Computed values

| Formula | Space group | System | Method | V/N [Å³ per atom] | experiment |
|---|---|---|---|---|---|
| Sn9Si7 | Cm | +2.4% biaxial strain in the (001) plane | MACE-MPA-0+D3(BJ) (machine-learned potential) | 27.9 | - |
| Mn3Fe3Ge2 | P-6m2 | - | PBEsol | 11.4 | - |
| MnFePtNi | Pmm2 | - | PBE | 13.2 | - |
| tetragonal ZrAl3 | - | - | EAM (force field) | 18.5 | volume 17.26 Å³/atom (diffraction) |
| Ti2TaNbAl12 intermetallic | #47 | +2% uniaxial strain along [100] | PBEsol | 15.8 | - |
| PdNiGeSi | #31 | +0.5% biaxial strain in the (100) plane | r2SCAN | 14.1 | - |
| Nb2SSe2Te | #156 | - | PBE+D3(BJ) | 21.7 | - |
| titanium molybdenum nickel germanide TiMo2NiGe8 | #6 | -3% biaxial strain in the (010) plane | SevenNet-l3i5 (machine-learned potential) | 16.2 | - |
| TiTaGeSi3 | C2 | at 6 GPa | PET-OMat-S (machine-learned potential) | 14.4 | - |
| cadmium zinc sulfide CdZn2S3 | #156 | - | PET-OMAD-S (machine-learned potential) | 21.0 | - |
| gamma-Si3N4 | Fd-3m | +1.5% biaxial strain in the (001) plane | LDA | 8.2 | unstrained Si3N4 (P63/m): volume 10.39 Å³/atom (200 K, diffraction) |
| titanium tantalum niobium nitride TiTaNbN3 | #15 | - | PET-MAD-S 1.6 (machine-learned potential) | 10.3 | - |
| hafnium zirconium titanium nitride HfZrTi2N4 | #47 | +1.6% biaxial strain in the (010) plane | PBEsol | 10.9 | - |
| AlAg | C2/m | -1% biaxial strain in the (100) plane | PET-MAD-S 1.6 (machine-learned potential) | 16.3 | unstrained AlAg (R-3m): volume 17.18 Å³/atom (diffraction) |
| WMoO6 | P4/mmm | - | optB88-vdW | 13.8 | - |
| zirconium platinum selenide ZrPtSe4 | #10 | - | LDA | 21.5 | - |